We ran HSE06 on Rh5Pt in Cmmm and found that its V/N is 13.8 A^3/atom. When Pt4CoNi5 in P4/mmm is calculated with LDA, the E_f is -0.04 eV/atom. When ordered Ba₀.₂₅Ca₀.₇₅S in P4/mmm (constrained to the BaSr₃S₄ lattice) is calculated with PBEsol, the average nearest-neighbor distance ⟨d_NN⟩ is 2.894 Å and the average distance from the Ca site to its 6 nearest neighbors is 3.017 Å. We ran HSE06+D3 on ZrPtS4 in P2/m (+0.5% uniaxial strain along [001]) and found that its V/N is 21.0 A^3/atom. When AlCs₃F₆ in Fm3̄m is calculated with HSE06, the calculated density is 4.414 g/cm³, the average nearest-neighbor distance ⟨d_NN⟩ is 2.229 Å, the length of lattice vector a is 9.330 Å and the average distance from the Al site to its 6 nearest neighbors is 1.826 Å. As measured, it has a = 9.323 Å (diffraction). We ran PBEsol on Fe₅Ge₂ in Ibam ((001)-plane biaxial strain: +1%) and found that its DOS within ~0.4 eV of E_F is 0.880 states/eV per atom, its spin polarisation of the electronic states near the Fermi level is -18.69 %, its largest local spin magnetic moment μ_spin is 2.353 μB, its E(ε) − E(0) is 1.668 meV atom⁻¹ and its average in-plane stress (tensile positive) is 2.027 GPa. We ran PBEsol+D3(BJ) on AlKSeTe in P222₁ (remark: doubtful: it includes the strain energy of another functional's geometry) and found that its total-energy difference E − E(ordered I212121) is -7.366 meV atom⁻¹. We ran MACE-MPA-0 (machine-learned potential) on Gd₆GeTe₃Se₂ in C2/m (remark: not the ground state) and found that its incompressibility is 58 GPa. When 87R-SiC (+1.5% uniaxial deformation along [11̄00]) is calculated with PBEsol, the E(ε) − E(0) is 3.317 meV atom⁻¹ and the applied uniaxial stress (σ > 0 for tension) is 6.836 GPa. We ran HSE03 on Al₃RhMg₂ in R3̄m (10 GPa) and found that its calculated VBM–CBM gap is 0.00 eV. When Co4Mn3Fe in Im-3m is calculated with r2SCAN, the E_f is -0.18 eV/atom. When Cu₃Pt₂Co in Pmmm is calculated with HSE06 (remark: doubtful: it includes the strain energy of another functional's geometry), the E_f is -0.24 eV/atom. We ran PBEsol on K2Au4AsP in C2 (C2 order) and found that its E_f is -0.25 eV/atom. When Ni₄PtCo₂Fe in Pmmm is calculated with HSE06, the net spin moment is 1.41 Bohr magnetons per atom. When Hf3Zr3PtSb2 in P-62m is calculated with HSE06, the DOS within ~0.2 eV of E_F is 0.434 states/eV per atom. When NbW4Mo2 in Cm (+3% biaxial strain in the (001) plane, other dimensions held) is calculated with PBEsol, the DOS within ~0.2 eV of E_F is 0.429 states/eV per atom, the E(ε) − E(0) is 54.00 meV atom⁻¹ and the average in-plane stress (tensile positive) is 17.24 GPa.